Crystal	Symmetry	Case	Functional	Remark	Result	lab value
Au3Li2Sn	C2/m	-	PBE	-	volume 17.8 Å³ per atom	-
CoCuSi2	Pmn21	(010) surface, 15.6 Å film	LDA	-	work function 4.81 eV	-
ordered AlSe0.5S0.5	P-6m2	neutral vacancy on the aluminum sublattice (VAl) (next to 1 Al and 3 Se), 32-atom cell	HSE06	doubtful	calculated widest gap near the Fermi level 1.103 eV; net spin moment of the cell 0.500 μB; largest spin moment on one atom 0.024 μB	-
C3GeSi4	P-43m	-	r2SCAN	-	energy of mixing from SiGe and SiC in the F-43m structure 427.7 meV/atom	-
Co2CuTa	P3m1	-	PBEsol	-	density of states within about 0.2 eV of the Fermi level 0.962 states/eV per atom; mean Fermi velocity 2.840 10⁵ m/s; spin polarisation near the Fermi level -47.22 %; largest spin moment on one atom 1.719 μB	-
ordered Cd0.25Zn0.75Se	P-43m	antimony dopant on a cadmium site (SbCd), 1 in 4	PBEsol	-	substitution energy 3.08 eV	-
Sr	Fm-3m	(001) surface, 12.0 Å film	revPBE	doubtful: it includes the strain energy of another functional's geometry	surface energy 0.32 J/m²	-
ordered Sn0.25Si0.25Ge0.5	P-4m2	-	r2SCAN	-	volume 24.8 Å³ per atom	-
ordered Ge0.5Si0.5O2	P21	-	SCAN	-	calculated widest gap near the Fermi level 4.585 eV; calculated gap between filled and empty levels 4.585 eV	-
Cu2InLa	-	(110) film, about 7 Å thick, with Pd for the outermost In	PW91	-	density of states within about 0.2 eV of the Fermi level 0.464 states/eV per atom	-
Hf3S4Se2	C2/m	-	PBE+D3(BJ)	without LO-TO splitting	highest zone-center phonon 313 cm⁻¹	-
IrPd2NiGe2	P4/nmm	(100) surface, 3.7 Å film	r2SCAN	-	work function 4.94 eV	-
BiTeI	P3m1	neutral Bi vacancy, 27-atom cell	PBE+D3(BJ)	doubtful: the moment doesn't fit the electron count, so bands are partly filled on this k-mesh	net spin moment of the cell 2.018 μB; largest spin moment on one atom 0.292 μB	-
Pb3Se2Te(010)	C2/c	13.2 Å film	r2SCAN	-	surface energy 0.29 J/m²	-
ordered Sc0.25Al0.75N	Pm-3m	-	PET-OMAD-S (machine-learned potential)	-	elastic Debye temperature 1083 K	-
ilmenite-type LiNbO3	-	-	PBE	-	volume 11.4 Å³ per atom	volume = 11.26 Å³/atom (diffraction)